First-principles data

PBE predicts that HfTi2VO8 [Pmmm] (-1% uniaxial strain along [001]) (remark: doubtful: the average over energy may be far from the value at the Fermi level itself, and can even change the other way) has a N(E) within ~0.4 eV of EF of 0.241 states/eV per atom. PBE gives CaCo2Ag3 [P6/mmm] a lattice parameter along the a axis of 9.216 Å and a unit cell dimension c of 4.502 Å. PBEsol gives Hg3SeTe2 [P-3m1] a ρ_calc of 10.08 g/cm³, a ⟨dNN⟩ of 2.927 Å, a lattice parameter along the a axis of 4.171 Å, a unit cell dimension c of 10.23 Å and a mean bond length between the Hg site and its 6 nearest neighbours of 2.952 Å. PBEsol predicts that Mn6ZnInC2 [P4/mmm] has a ρ_calc of 7.934 g/cm³, a ⟨dNN⟩ of 2.061 Å, a lattice parameter along the a axis of 3.829 Å, a unit cell dimension c of 7.622 Å and a mean bond length between the In site and its 12 nearest neighbours of 2.754 Å. MACE-MPA-0+D3(BJ) (machine-learned potential) predicts that Pb2ZrHfO6 [P4mm] has a lowest ω_opt(Γ) (< 0 if imaginary) of -71.14 1/cm. PET-OMat-S (machine-learned potential) gives Be12Zr [I4/mmm] an E_f of -0.19 eV/atom. WC gives wurtzite BP a G_VRH of 163.9 GPa, a Young's modulus (Voigt–Reuss–Hill average) of 372.2 GPa, a C11 of 413.2 GPa, a C12 of 63.83 GPa and a C13 of 28.57 GPa. In the lab, BP (F-43m) shows a shear modulus of 157 GPa (polycrystal, derived from nanoindentation modulus and X-ray bulk modulus) and a Young's modulus of 324 GPa. rev-vdW-DF2 gives GePb2C2Sn [P3m1] an E_f of 1.04 eV/atom. HSEsol predicts that La2Y2Al2O9 [P3m1] has a theoretical Eg^dir of 3.313 eV. r2SCAN gives InGaN2 [P-6m2] a ρ_calc of 6.696 g/cm³, a ⟨dNN⟩ of 2.063 Å, a lattice parameter along the a axis of 3.573 Å, a unit cell dimension c of 4.769 Å and a mean bond length between the Ga site and its 5 nearest neighbours of 2.191 Å. mBJ predicts that CdPbO2 [P2_1/m] has a directionally averaged hole effective mass (harmonic mean) of 1.200 m_e. SCAN predicts that Pt6GeSi2 [P-6] (+1% uniaxial strain along [0001]) has a theoretical bandgap of 0.00 eV. GFN1-xTB (tight binding) predicts that Ga4AsP3 [P-43m] (-2.4% uniaxial strain along [110]) has a total energy per atom referenced to zero strain of 4.145 meV atom⁻¹ and a uniaxial stress (tension positive) of -2.478 GPa. SevenNet-0 (machine-learned potential) gives In5Ga2PAs6 [R3m] a G_VRH of 20.98 GPa, a Young's modulus (Voigt–Reuss–Hill average) of 54.92 GPa, a C11 of 80.76 GPa, a C12 of 35.06 GPa, a C13 of 30.72 GPa and a C33 of 76.38 GPa. PBEsol gives cubic PbHfO3 [Pm-3m] (remark: doubtful) a directionally averaged hole effective mass (harmonic mean) of 0.458 m_e. LDA predicts that Ga2Se2Te [R-3m] has a bulk modulus K of 50 GPa. LDA gives CdCl2-type NiCl2 (at 3 GPa) (remark: without LO-TO splitting) a highest-frequency Γ mode without LO–TO splitting of 301 1/cm. r2SCAN predicts that Fe3CoNi8 [P2/m] (remark: doubtful: it includes the strain energy of another functional's geometry) has an E_f of -0.10 eV/atom. PET-MAD-S 1.6 (machine-learned potential) gives SiSn [P3m1] a C44 of 26.27 GPa, a polycrystalline Poisson's ratio ν (Hill average) of 0.270, a Vickers hardness predicted by an empirical model of 4.787 GPa, an isotropic aggregate VP of 4.749 km s⁻¹, a polycrystalline transverse sound velocity of 2.667 km s⁻¹ and an elastic Debye temperature θD of 293.3 K. PET-OMat-S (machine-learned potential) gives ScGaAl2N4 [Cm] an E_f of -1.21 eV/atom. LDA gives LaBiFe2O6 [R3] a magnetic moment per atom of 0.00 μ_B/atom. PBEsol predicts that TiTa2NbCo8 [R3m] (+1.6% uniaxial strain along [0001]) has an average transverse strain of -0.377 %. PBE gives δ′-NbN (remark: without LO-TO splitting) a highest-frequency Γ mode without LO–TO splitting of 636 1/cm. PBEsol gives Ag2CuNbO4 [P-6m2] (remark: doubtful) a N(E) within ~0.2 eV of EF of 0.285 states/eV per atom.